First-principles data

Compound; Space group; Case; Theory; Calculated min. direct gap [eV]; measured
N; C2/c; at 4 GPa; r²SCAN+D3(BJ); 7.409; N2 (Pa-3): optical gap 8.5 eV (film, 6 K, VUV absorption)
orthorhombic H4Hg2N2BrCl; Pmm2; -1.2% equibiaxial strain in (001); DFT (r2SCAN); 2.835; -
C9H5N; P-1; at 1 GPa; r²SCAN+rVV10; 3.074; -
trigonal Mg4ZnHgAs4; P3m1; uniaxially strained by -4.5% along [0001], zero transverse strain; DFT (r2SCAN); 0.739; -
monoclinic MgSn2O3; C2/m; -2% equibiaxial strain in (001); DFT (LDA); 1.936; -
monoclinic Pb2Te5; C2/m; -; LAK; 0.959; -
BiSeO; I4/mmm; -; revM06; 2.909; -
ScIn2AlN4; P4/mmm; -; r²SCAN0; 3.542; -